Calculated properties

Within PBEsol, Cd2PI (R3m) ([1-100] axis strained uniaxially by +2%) is found to have a lattice parameter a of 4.395 angstrom, a lattice parameter c of 22.54 angstrom, a ρ of 5.135 g cm⁻³, an average nearest-neighbor distance of 2.588 angstrom, a shortest center-to-vertex distance in the P coordination polyhedron of 2.437 angstrom and a distance from phosphorus to the furthest atom in its first coordination sphere of 2.526 angstrom.
Within PBE+D3(BJ), GdOBr (P4/nmm) ((001)-plane biaxial strain: -1%) is found to have a lattice parameter a of 3.853 angstrom, a lattice parameter c of 8.105 angstrom, a ρ of 6.986 g cm⁻³, an average nearest-neighbor distance of 2.561 angstrom, a shortest center-to-vertex distance in the Br coordination polyhedron of 3.161 angstrom and a distance from bromine to the furthest atom in its first coordination sphere of 4.135 angstrom. Measurements on unstrained GdOBr (P4/nmm) find a = 3.895, c = 8.116 Å.
CsCl-type InPd (pressurized to 10 GPa) was studied in PBEsol, where its lattice parameter a equals 3.183 angstrom, its ρ equals 11.39 g cm⁻³, its average nearest-neighbor distance equals 2.757 angstrom, its shortest center-to-vertex distance in the In coordination polyhedron equals 2.757 angstrom, its distance from indium to the furthest atom in its first coordination sphere equals 2.757 angstrom and its volume change equals -5.954 %. Experiment gives InPd (B2, Pm-3m) at ambient pressure a = 3.25 Å.
BiRbO2 (C2/c) was studied in PBE, where its lattice parameter a equals 8.208 angstrom, its b-axis lattice constant equals 8.871 angstrom, its lattice parameter c equals 6.094 angstrom, its ρ equals 5.914 g cm⁻³, its average nearest-neighbor distance equals 2.297 angstrom and its conventional unit cell angle β equals 124.3 deg. In the lab, it shows a = 8.062, b = 8.389, c = 5.981 Å (single crystal, single-crystal diffraction, on the paper's own axes).
Within PBE, FeNi (Cm) ((001)-plane biaxial strain: -1%) is found to have a lattice parameter a of 7.978 angstrom, a b-axis lattice constant of 3.510 angstrom, a lattice parameter c of 7.174 angstrom, a ρ of 8.461 g cm⁻³, an average nearest-neighbor distance of 2.483 angstrom and a shortest center-to-vertex distance in the Fe coordination polyhedron of 2.473 angstrom. In the lab, unstrained FeNi (tetrataenite, P4/mmm) shows a density of 8.275 g/cm³ (calculated from cell).
Within PBEsol, FeNi3 (Pmmn) is found to have a lattice parameter a of 3.996 angstrom, a b-axis lattice constant of 4.937 angstrom, a lattice parameter c of 4.285 angstrom, a ρ of 9.110 g cm⁻³, an average nearest-neighbor distance of 2.450 angstrom and a shortest center-to-vertex distance in the Fe coordination polyhedron of 2.458 angstrom.
Au3Ge (Fm-3m) (at 15 GPa) was studied in r2SCAN, where its lattice parameter a equals 6.389 angstrom, its ρ equals 16.90 g cm⁻³ and its average nearest-neighbor distance equals 2.766 angstrom.
ordered W0.5Mo0.5Te2 (P-6m2) ((0001)-plane biaxial strain: -1.5%) was studied in rev-vdW-DF2, where its lattice parameter a equals 3.496 angstrom, its lattice parameter c equals 14.21 angstrom, its ρ equals 8.720 g cm⁻³, its average nearest-neighbor distance equals 2.732 angstrom, its shortest center-to-vertex distance in the Mo coordination polyhedron equals 2.729 angstrom and its distance from molybdenum to the furthest atom in its first coordination sphere equals 2.729 angstrom.
Within PBE, InMg6LiO8 (P4/mmm) is found to have a lattice parameter a of 4.305 angstrom, a lattice parameter c of 8.681 angstrom, a ρ of 4.083 g cm⁻³, an average nearest-neighbor distance of 2.090 angstrom, a shortest center-to-vertex distance in the Mg coordination polyhedron of 2.000 angstrom and a distance from magnesium to the furthest atom in its first coordination sphere of 2.341 angstrom.
ordered Si1.5Ge0.5C (Cm) was studied in PBEsol, where its lattice parameter a equals 14.54 angstrom, its b-axis lattice constant equals 3.134 angstrom, its lattice parameter c equals 7.006 angstrom, its ρ equals 3.860 g cm⁻³, its average nearest-neighbor distance equals 1.977 angstrom and its conventional unit cell angle β equals 102.8 deg.
Cd4STe2Se (Pmm2) was studied in r2SCAN, where its lattice parameter a equals 4.454 angstrom, its b-axis lattice constant equals 8.915 angstrom, its lattice parameter c equals 6.247 angstrom, its ρ equals 5.462 g cm⁻³ and its average nearest-neighbor distance equals 2.664 angstrom.
Within PBE+U, TmMn4Cu3O12 (Im-3) is found to have a lattice parameter a of 7.400 angstrom.
Within PBE, FeMnAs (P-62m) is found to have a lattice parameter a of 6.365 angstrom, a lattice parameter c of 3.336 angstrom, a ρ of 7.903 g cm⁻³ and an average nearest-neighbor distance of 2.425 angstrom. Experiment gives it a = 6.263, c = 3.544 Å (diffraction).
Within PBEsol, Hf4Zr3N7 (R-3m) is found to have a lattice parameter a of 3.194 angstrom, a lattice parameter c of 54.83 angstrom, a ρ of 11.17 g cm⁻³, an average nearest-neighbor distance of 2.242 angstrom, a shortest center-to-vertex distance in the Hf coordination polyhedron of 2.221 angstrom and a distance from hafnium to the furthest atom in its first coordination sphere of 2.259 angstrom.
cubic HfSnO3 (pressurized to 12 GPa) was studied in PBEsol, where its lattice parameter a equals 4.016 angstrom, its ρ equals 8.851 g cm⁻³, its average nearest-neighbor distance equals 2.174 angstrom, its shortest center-to-vertex distance in the Hf coordination polyhedron equals 2.008 angstrom, its distance from hafnium to the furthest atom in its first coordination sphere equals 2.008 angstrom and its volume change equals -5.642 %.
ordered Sc0.8In0.2N (I4/m) ((001)-plane biaxial strain: +2%) was studied in r2SCAN, where its lattice parameter a equals 7.331 angstrom, its lattice parameter c equals 4.479 angstrom, its ρ equals 5.031 g cm⁻³, its average nearest-neighbor distance equals 2.237 angstrom, its shortest center-to-vertex distance in the N coordination polyhedron equals 2.237 angstrom and its distance from nitrogen to the furthest atom in its first coordination sphere equals 2.398 angstrom.
Within PBEsol, BaFe2PAs (I4mm) (+1.5% biaxial strain in the (110) plane) is found to have a lattice parameter a of 3.846 angstrom, a lattice parameter c of 12.45 angstrom, a ρ of 6.403 g cm⁻³, an average nearest-neighbor distance of 2.434 angstrom, a shortest center-to-vertex distance in the Ba coordination polyhedron of 3.321 angstrom and a distance from barium to the furthest atom in its first coordination sphere of 4.276 angstrom.
Sn2Cu3Ni3 (P-6m2) was studied in PBEsol, where its lattice parameter a equals 5.345 angstrom, its lattice parameter c equals 4.223 angstrom, its ρ equals 9.601 g cm⁻³, its average nearest-neighbor distance equals 2.561 angstrom, its shortest center-to-vertex distance in the Sn coordination polyhedron equals 2.639 angstrom and its distance from tin to the furthest atom in its first coordination sphere equals 2.680 angstrom.
InBiS3 (R3c) was studied in PBEsol, where its lattice parameter a equals 6.891 angstrom, its lattice parameter c equals 17.84 angstrom, its ρ equals 5.703 g cm⁻³ and its average nearest-neighbor distance equals 2.598 angstrom.
GaMn3Li2O8 (R-3m) (pressurized to 8 GPa) was studied in r2SCAN, where its lattice parameter a equals 5.610 angstrom, its lattice parameter c equals 14.12 angstrom, its ρ equals 4.872 g cm⁻³, its average nearest-neighbor distance equals 1.890 angstrom, its shortest center-to-vertex distance in the Ga coordination polyhedron equals 1.959 angstrom and its distance from gallium to the furthest atom in its first coordination sphere equals 1.959 angstrom.
Within PBEsol, SnZn2GeO6 (R3) ((0001)-plane biaxial strain: -0.8%) is found to have a lattice parameter a of 5.119 angstrom, a lattice parameter c of 13.68 angstrom, a ρ of 6.707 g cm⁻³, an average nearest-neighbor distance of 1.937 angstrom, a shortest center-to-vertex distance in the Zn coordination polyhedron of 1.970 angstrom and a distance from zinc to the furthest atom in its first coordination sphere of 1.988 angstrom.
Within PBEsol, Ru7Nb2Ta5 (P4/mmm) ((001)-plane biaxial strain: +4.5%) is found to have a lattice parameter a of 3.158 angstrom, a lattice parameter c of 21.58 angstrom, a ρ of 13.87 g cm⁻³, an average nearest-neighbor distance of 2.699 angstrom, a shortest center-to-vertex distance in the Ta coordination polyhedron of 2.682 angstrom and a distance from tantalum to the furthest atom in its first coordination sphere of 3.158 angstrom.
CaF2 (Fm-3m) was studied in PBEsol, where its lattice parameter a equals 5.427 angstrom, its ρ equals 3.245 g cm⁻³ and its average nearest-neighbor distance equals 2.350 angstrom. Experimentally, CaF2 (Fm-3m) has a = 5.463 Å (fluorite type) and a density of 3.18 g/cm³ (cubic, 293 K).
Ge2BiSb3Te8 (R3m) was studied in rev-vdW-DF2, where its lattice parameter a equals 4.301 angstrom, its lattice parameter c equals 82.63 angstrom, its ρ equals 6.550 g cm⁻³ and its average nearest-neighbor distance equals 3.007 angstrom.